DFT results

Q: What does rMS-RPBEl give for antiperovskite Ni3InN?
A: The V/N is 11.4 Å^3/atom.

Task: estimate the MS1 result for Al4La (I4/mmm).
Answer: V/N 21.1 Å^3/atom

Task: estimate the r²SCAN result for LaFe2Al (R-3m).
Answer: V/N 19.8 Å^3/atom

Task: estimate the SevenNet-0 (machine-learned potential) result for NbV3Pt6Zn2 (I4mm).
Answer: V/N 15.1 Å^3/atom

Task: estimate the HSE03 result for LaZn4In (Cmmm).
Answer: V/N 20.0 Å^3/atom

Q: What does LDA give for Pt2Ag3 (Immm)?
A: The V/N is 15.5 Å^3/atom.

Task: estimate the LDA result for KRhS2 (R-3m).
Answer: V/N 22.7 Å^3/atom

In experiments on PbO (P4/nmm), the volume is 19.88 Å³/atom (300 K, diffraction).
Q: What does optB88-vdW give for alpha-PbO (P4/nmm)?
A: The V/N is 20.7 Å^3/atom.